DFT results

In experiments on undoped Na2ZnSn2S6 (orthorhombic, Fdd2), the band gap is 2.71 eV. We ran HSE06 on Na-site Hg in Na2ZnSn2S6 in Fdd2, #43 (substitution level 1/8) and found that its theoretical widest gap near the Fermi level is 1.400 eV, its theoretical gap between filled and empty levels is 0.633 eV, its net spin moment of the cell is 1 μB and its largest spin moment on one atom is 0.340 μB. When Al-site Cd in CuAlSTe in I212121, #24 (substitution level 1/8) is calculated with N12, the theoretical widest gap near the Fermi level is 0.891 eV and the theoretical gap between filled and empty levels is 0.000 eV. When Ga substituting for Zn in Zn2HfO4 in C2/m (1 in 10) is calculated with HSE06, the theoretical widest gap near the Fermi level is 4.272 eV and the theoretical gap between filled and empty levels is 0.000 eV. Experiment gives undoped BaTiO3 (tetragonal, P4mm) a band gap of 3.3 eV. We ran MS1 on Ti-site Pt in rhombohedral BaTiO3 (substitution level 1/9) and found that its theoretical widest gap near the Fermi level is 2.364 eV and its theoretical gap between filled and empty levels is 2.364 eV. In the lab, undoped YTiO3 (Pnma) shows a band gap of 0.6 eV (single crystal, 4 K, absorption onset). We ran HSE06 on O-site Ge (4-fold site) in perovskite YTiO3 in Pnma, #62 (substitution level 1/24) (remark: doubtful) and found that its theoretical widest gap near the Fermi level is 0.779 eV. When Rb4SSe in P4/mmm, #123 is calculated with DD-r2SCANH, the theoretical widest gap near the Fermi level is 4.041 eV and the theoretical gap between filled and empty levels is 4.041 eV. In experiments on undoped AgAlS2 (chalcopyrite, I-42d), the band gap is 3.13 eV. We ran DD-r2SCANH on Ag-site Sn in chalcopyrite AgAlS2 in I-42d, #122 (substitution level 1/8) (remark: doubtful) and found that its theoretical widest gap near the Fermi level is 1.308 eV, its net spin moment of the cell is 0.500 μB and its largest spin moment on one atom is 0.147 μB. We ran HSE06 on neutral interstitial Cu in In6AlAs5Sb2 in P1, #1 (28-atom supercell) and found that its theoretical widest gap near the Fermi level is 0.269 eV and its theoretical gap between filled and empty levels is 0.000 eV. We ran HSE06 on Al-site B in GaAlSb2 in I-42d, #122 (substitution level 1/10) and found that its theoretical widest gap near the Fermi level is 1.344 eV and its theoretical gap between filled and empty levels is 1.344 eV. We ran HSE06 on Sc-site Pb in thortveitite (Sc2Si2O7) (substitution level 1/6) and found that its theoretical widest gap near the Fermi level is 3.711 eV, its theoretical gap between filled and empty levels is 1.222 eV, its net spin moment of the cell is 1 μB and its largest spin moment on one atom is 0.309 μB. When Br-site Cl (site 2 of 4) in AlBr4 in P-1, #2 (4.17% Cl-doped) is calculated with HSE06+D3(BJ), the theoretical widest gap near the Fermi level is 3.532 eV and the theoretical gap between filled and empty levels is 3.532 eV. When a neutral Mn-on-Mg antisite in a sheet of Mg2MnCl6 (27-atom cell) is calculated with vdW-DF, the theoretical widest gap near the Fermi level is 2.073 eV and the theoretical gap between filled and empty levels is 2.073 eV. We ran PBEsol on Cu-site Hf in CuBC4N4 in P-43m, #215 (substitution level 1/4) and found that its theoretical widest gap near the Fermi level is 1.767 eV and its theoretical gap between filled and empty levels is 0.000 eV. In experiments on undoped MgSiP2 (chalcopyrite, I-42d), the band gap is 2.34 eV (UV-vis-NIR transmittance). When Si-site Ti in chalcopyrite MgSiP2 (substitution level 1/8) is calculated with HSE06, the theoretical widest gap near the Fermi level is 2.119 eV and the theoretical gap between filled and empty levels is 2.119 eV. We ran DD-r2SCANH on Ti2Si3C5 in I-4m2, #119 and found that its theoretical widest gap near the Fermi level is 1.041 eV and its theoretical gap between filled and empty levels is 1.041 eV. When lithium niobite (LiNbO2) is calculated with HSE06, the theoretical widest gap near the Fermi level is 2.419 eV and the theoretical gap between filled and empty levels is 2.419 eV. We ran HSE06 on a sheet of CuGeO3 and found that its theoretical widest gap near the Fermi level is 3.557 eV, its theoretical gap between filled and empty levels is 3.557 eV and its largest spin moment on one atom is 0.758 μB. Experimentally, undoped PbSe (Fm-3m) has a band gap of 0.27 eV (powder, diffuse reflectance). We ran HSE06 on Pb-site Si in rocksalt PbSe (12.5% Si-doped) and found that its theoretical widest gap near the Fermi level is 0.419 eV and its theoretical gap between filled and empty levels is 0.419 eV. Experiment gives undoped ZnSnO3 (R-3) an optical gap of 3.7 eV (at an unstated temperature, by optical absorption). When Zn-site Ta in ilmenite-type ZnSnO3 in R-3, #148 (substitution level 1/8) is calculated with r2SCAN+rVV10, the theoretical widest gap near the Fermi level is 1.348 eV and the theoretical gap between filled and empty levels is 0.000 eV. When a neutral missing B atom (site 2 of 2) in InAl3B2P6 in P1, #1 (24-atom supercell) is calculated with vdW-DF2, the theoretical widest gap near the Fermi level is 0.359 eV and the theoretical gap between filled and empty levels is 0.000 eV. Measurements on undoped SiO2 (phase not stated) find a band gap of 9.0 eV (300 K). We ran HSE12s on O-site Ge (site 8 of 8) in SiO2 in C2/m, #12 (substitution level 1/24) and found that its theoretical widest gap near the Fermi level is 3.243 eV and its theoretical gap between filled and empty levels is 3.243 eV. We ran LDA on Ga7P6As in R3, #146 and found that its theoretical widest gap near the Fermi level is 1.345 eV and its theoretical gap between filled and empty levels is 1.345 eV. When Ag2AlAsS4 in P1 is calculated with HSE06, the theoretical widest gap near the Fermi level is 2.209 eV and the theoretical gap between filled and empty levels is 2.209 eV. Experimentally, Si3N4 (P31c) has an optical gap of 5.6 eV (powder, diffuse reflectance edge). We ran OFR2 on alpha-Si3N4 in P31c and found that its theoretical widest gap near the Fermi level is 4.779 eV and its theoretical gap between filled and empty levels is 4.779 eV.